Simulation summary

SevenNet-0 (machine-learned potential) run on Sn2NiPdAg4 (space group Pm, #6), +2% biaxial strain in the (001) plane finished: energy relative to the unstrained structure = 2.014 meV atom⁻¹, ⟨σ_∥⟩ (tension positive) = 0.918 GPa
PBEsol run on HgZnSe2 (space group P3m1), on the lattice of HgZnS2 (remark: without LO-TO splitting) finished: highest phonon wavenumber at q = 0 (without LO–TO splitting) = 264 cm^-1
PBEsol run on NiPd2PtSi4 (space group Pm, #6), at 1.5 GPa finished: density of states N(E) averaged over approximately E_F ± 0.2 eV = 0.261 states/eV per atom
Tersoff (force field) run on SiO2 (space group Fddd, #70), +1.2% uniaxial strain along [001] finished: volume = 15.0 Å^3/atom [observed: unstrained SiO2 (P3221): volume 12.56 Å³/atom (diffraction)]